Computed values

W₂B in I4/mcm was studied in DFT (r2SCAN), where its compression modulus equals 348 GPa.

Li₂EuGeSe₄ in I4̄2m was studied in DFT (r2SCAN), where its compression modulus equals 38 GPa.

Within DFT (r2SCAN), Zr₃In₂Al in P4/mmm is found to have a compression modulus of 103 GPa.

Within DFT-PBEsol, Li₂ZrWO₆ in R3 is found to have a compression modulus of 116 GPa.

Within r²SCAN+rVV10, Ag2HgGeSeS3 in Pc is found to have a compression modulus of 56 GPa.

Li₄CoF₇ in P1 was studied in r²SCAN+U, where its compression modulus equals 45 GPa.

Within DFT (r2SCAN), W₁₈O₄₉ in P2/m is found to have a compression modulus of 213 GPa.

Within DFT (r2SCAN), TiSnO4 in Cmmm is found to have a compression modulus of 221 GPa.

Within r²SCAN+rVV10, SrSCl in Immm is found to have a compression modulus of 35 GPa.

Within DFT (r2SCAN), MgV₄Ru₅ in P4/mmm is found to have a compression modulus of 212 GPa.

Within r²SCAN+rVV10, Sc₅SbTe₅ in C2/m is found to have a compression modulus of 58 GPa.

Within DFT (r2SCAN), BiMg₂FeO₆ in R3 is found to have a compression modulus of 160 GPa.

Within DFT (r2SCAN), Hf₄CN₃ in R3̄m is found to have a compression modulus of 271 GPa.

FeB4 in Pnnm was studied in DFT (r2SCAN), where its compression modulus equals 283 GPa. As measured, it has a bulk modulus of 252 GPa (orthorhombic Pnnm, 300 K, single crystal X-ray diffraction in diamond anvil cell).

Within r²SCAN+rVV10, AgNbS₂ in P6₃/mmc is found to have a compression modulus of 103 GPa.

Within r²SCAN+D4, BiGeTe₃ in P3̄1m is found to have a compression modulus of 22 GPa.